[HSE06] calcium magnesium platinum germanide (Ca2MgPt4Ge3) in P-4m2, #115 (remark: doubtful: it includes the strain energy of another functional's geometry): enthalpy of formation = -0.9 eV per atom
[r²SCAN] TlSe-type In0.5Ga0.5Te: enthalpy of formation = -0.4 eV per atom
[MACE-MPA-0 (machine-learned potential)] KH2PO3S in Cm, #8: enthalpy of formation = -1.6 eV per atom
[AM05] uranium rhodium silicide (URh2Si2) in I4/mmm, #139 (remark: doubtful: it includes the strain energy of another functional's geometry): enthalpy of formation = -0.8 eV per atom
[PBEsol+D3(BJ)] C24H15F6O8PSe8 in P-1, #2 (remark: doubtful: it includes the strain energy of another functional's geometry): enthalpy of formation = -0.4 eV per atom
[PET-OMat-S (machine-learned potential)] TiMo5 intermetallic in Cmmm, #65: enthalpy of formation = -0.1 eV per atom
[PBEsol] Sc5Rh4Cu in P4/mmm: enthalpy of formation = -0.9 eV per atom
[HSE06] PtAl2 in I4/mmm (remark: doubtful: it includes the strain energy of another functional's geometry): enthalpy of formation = -0.8 eV per atom [experiment: PtAl2 (Fm-3m): formation enthalpy = -252 kJ/mol (quoted from the de Boer and Pretorius compilations)]
[r²SCAN] zirconium nickel bismuth phosphide (Zr2NiBiP) in P63/mmc, #194: enthalpy of formation = -0.9 eV per atom
[HSE06] BaIrGeO6 in P312, #149 (remark: doubtful: it includes the strain energy of another functional's geometry): enthalpy of formation = -1.5 eV per atom
[r²SCAN] TiRu2Ni intermetallic in P4/mmm, #123: enthalpy of formation = -0.3 eV per atom
[SevenNet-l3i5 (machine-learned potential)] Ta5Cu in P4/mmm: enthalpy of formation = 0.0 eV per atom
[PET-OMAD-S (machine-learned potential)] Hf3SSe3Te2 in P3m1, #156 (remark: doubtful: it includes the strain energy of another functional's geometry): enthalpy of formation = -1.2 eV per atom
[PET-MAD-S 1.6 (machine-learned potential)] Hf2MoC2N in Imm2, #44: enthalpy of formation = -1.0 eV per atom
[PBEsol] KPH in P1: enthalpy of formation = -0.3 eV per atom
[vdW-DF-cx] OF2 in P42/mnm, #136: enthalpy of formation = 0.3 eV per atom
[PBEsol] LaNiO2 in P4/mmm: enthalpy of formation = -2.2 eV per atom
[RPA@r2SCAN] WOBr4 in I4: enthalpy of formation = -1.0 eV per atom [experiment: formation enthalpy = -551.5 kJ/mol (single crystal)]
[WC] CuAlSeTe in R3m, #160 (remark: doubtful: it includes the strain energy of another functional's geometry): enthalpy of formation = -0.3 eV per atom
[PBEsol] PdCu4Ag2In2 intermetallic in C2/m, #12: enthalpy of formation = -0.1 eV per atom
[HSE06] ordered In0.5Ga0.25Al0.25S in I-4, #82: enthalpy of formation = -0.7 eV per atom
[TPSS] ScPd2 in Fd-3m: enthalpy of formation = -0.7 eV per atom
[PET-OMat-S (machine-learned potential)] iron ruthenium boride (Fe2RuB3) in R32, #155: enthalpy of formation = -0.2 eV per atom
[HSE06] Ba2CdSe2F2 in P-4m2, #115: enthalpy of formation = -2.6 eV per atom
[PBEsol] nickel indium gallium nitride (Ni9In2GaN3) in P-3m1, #164: enthalpy of formation = -0.2 eV per atom
[PBEsol] Eu2CN2O2 in P-3m1, #164: enthalpy of formation = -1.8 eV per atom
[PET-OMat-S (machine-learned potential)] Ti3NbMn4 in Pmmm: enthalpy of formation = -0.3 eV per atom
[LAK] zinc cadmium oxide (Zn2CdO3) in Cmc21, #36 (remark: doubtful: it includes the strain energy of another functional's geometry): enthalpy of formation = -1.6 eV per atom
[SevenNet-l3i5 (machine-learned potential)] La2Y4Li5Cu in I4/mmm: enthalpy of formation = 0.1 eV per atom
[r²SCAN] LuZnF5 in C2/c: enthalpy of formation = -3.6 eV per atom
[r2SCAN+rVV10] PdSnBi intermetallic in R-3m, #166 (remark: doubtful: it includes the strain energy of another functional's geometry): enthalpy of formation = -0.3 eV per atom
[rVV10] TaNb2Se6H3 in Cc, #9: enthalpy of formation = -0.7 eV per atom